DFT results

Formula & Symmetry & Case & measured & Theory & Remark & Result \\
\hline
Cs$_4$Zn$_2$SnSi & Amm2 & - & - & PET-OMat-S (machine-learned potential) & - & formation energy -0.1 eV/atom \\
CaAuAgGe$_2$ & F222 & - & - & r²SCAN+D3(BJ) & - & atomic volume 20 Å^3/atom \\
hexagonal WC & P$\bar{6}$m2 & +2.4% uniaxial strain along [0001], other dimensions held & - & optPBE-vdW & without LO-TO splitting & highest-frequency Γ mode without LO–TO splitting 565 cm⁻¹ \\
TaIrGe & F-43m & - & - & rSCAN & - & atomic volume 18 Å^3/atom \\
MgScRhSn & F$\bar{4}$3m & - & - & HISS & doubtful & mean Fermi velocity ⟨v$_F$⟩ 8.205 10⁵ m/s \\
InGa4P2Sb3 & R3m & - & - & PET-MAD-S 1.6 (machine-learned potential) & - & incompressibility 56 GPa \\
YTiCu$_2$ & P4/mmm & - & - & PBEsol+SOC & - & DOS near E$_F$ (about ±0.2 eV) 1.126 states/eV per atom; highest spin moment of any atom 0.366 μ_B; highest atom-resolved orbital moment m$_L$ in absolute value 0.002 μ_B \\
ordered Ga$_{0.4}$Al$_{0.6}$N & Imm2 & - & - & r2SCAN meta-GGA & - & lowest zone-center optical phonon frequency (negative if imaginary) 143.8 cm⁻¹; lattice thermal conductivity at room temperature, averaged over x, y and z 103.2 W/(m K); average κ$_L$ at room temperature (isotopically pure) 108.6 W/(m K) \\
Ba$_2$ScO$_3$F & P4/nmm & - & - & r2SCAN meta-GGA & without LO-TO splitting & highest-frequency Γ mode without LO–TO splitting 596 cm⁻¹ \\
CuAuHgSiSe$_4$ & I$\bar{4}$ & - & - & BEEF-vdW & - & formation energy -0.2 eV/atom \\
Al$_4$InP$_3$Se$_3$ & Pmm2 & on the lattice of Al4GaP3Se3 & - & r²SCAN+D3(BJ)-ATM & - & total (electronic + ionic) dielectric constant 9 \\
MgZn$_2$O$_3$ & I$\bar{4}$m2 & at 4 GPa & MgZn2O3 (alloy, P63mc): band gap 3.99 eV (film, optical transmission) & TM & - & calculated lowest direct band-gap energy E$_{dir}$ 1.404 eV \\